Simulation summary

ordered NbAs₀.₅P₀.₅ [Cc, monoclinic] by DFT-r2SCAN -> atomic volume 16.7 Å³ per atom
GaAl₂BAs₄ [Pmm2, orthorhombic] by DFT-r2SCAN -> atomic volume 20.5 Å³ per atom
AlB₃N₄ [Pm, monoclinic], +2% axial strain along [100] at fixed cross-section by GLLB-SC -> direction-averaged hole mass mh (harmonic mean) 0.947 mₑ
AuBiO₂ [P4mm, tetragonal] by LDA (VWN) -> average Fermi velocity 2.298 10⁵ m/s
IrPtGeSi [Pm], +1% biaxial strain in the (010) plane by r2SCAN+rVV10 -> density of states within about 0.2 eV of the Fermi energy 0.162 states/eV per atom
Ga₄Te₂SeS [P3m1, trigonal], (0001)-plane biaxial strain: +2.4% by PET-MAD-S 1.6+D3(BJ) (machine-learned potential) -> E(ε) − E(0) 9.015 meV atom⁻¹, mean biaxial stress (tension positive) 2.220 GPa
rhombohedral LaAlO₃ by PBE+D3 -> atomic volume 11.0 Å³ per atom [experiment: volume 10.85 Å³/atom (diffraction)]
Sr₂ZnBi₂ [Ibam, orthorhombic], +2.4% axial strain along [001] at fixed cross-section by DFT-r2SCAN -> calculated band gap 0.00 eV
Cd2TeS [P4/mmm] by DFT-PBEsol -> lowest ω_opt(Γ) (< 0 if imaginary) -56.48 cm^-1
ordered Mg₀.₅Zn₀.₅O [R3̄m, rhombohedral], (0001)-plane biaxial strain: -1.6% by rigid-ion Morse (force field) -> atomic volume 9.1 Å³ per atom
MgB₂ZrO₆ [R3̄, rhombohedral], fixed MgB₂TiO₆ cell by DFT-r2SCAN -> calculated band gap 5.09 eV
PbSi₃ [P3m1, trigonal] by DFT-PBE -> lowest ω_opt(Γ) (< 0 if imaginary) 56.51 cm^-1